Simulation summary

| Crystal | Symmetry | Case | Theory | Remark | Cell volume per atom [Å3/atom] | measured |
|---|---|---|---|---|---|---|
| MgGa2Se2S2 | C2 | - | r2SCAN | - | 24 | - |
| Ti2SnN | P63/mmc | -2% biaxial strain in the (0001) plane | N12 | - | 14 | - |
| MgSnF6 | R-3 | - | PBEsol+D3 | doubtful: it relaxed to a cell whose proportions differ from the given one's by over 8% | 13 | - |
| HgPb₂SnS₄ | No. 12 | - | PBEsol | - | 24 | - |
| MgAl2O4 | R3m | -2.4% uniaxial strain along [11-20] | HSEsol | - | 9 | unstrained MgAl2O4 (Fd-3m): volume = 9.87 Å³/atom (diffraction) |
| CaCo₇O₁₂ | No. 204 | - | PBEsol | not the ground state | 9 | - |
| La₃LuSc₂O₉ | No. 156 | - | r2SCAN | - | 14 | - |
| AmO₂ | No. 225 | under biaxial strain of +0.75% in the (001) plane | PBEsol | - | 13 | unstrained AmO2 (Fm-3m): volume = 12.95 Å³/atom (diffraction) |
| Hf4SnS4Se6 | P3m1 | +1% uniaxial strain along [1-100] | r2SCAN+rVV10 | - | 24 | - |
| Bi₂Ge₂O₇ | No. 12 | - | LDA | - | 14 | - |
| PdIrNi₂Ge₂ | No. 187 | - | r2SCAN | - | 13 | - |
| LiIn5S4Se4 | P-42m | -2% uniaxial strain along [110] | r2SCAN | - | 27 | - |
| AuCuIn₂Se₂Te₂ | No. 5 | - | PBEsol | - | 28 | - |
| Sn2PTeSe3 | C2 | - | r2SCAN | - | 28 | - |
| BSe | R-3m | - | rev-vdW-DF2 | - | 16 | - |
| Ru2VO6 | P42/mnm | - | HSE06 | - | 10 | - |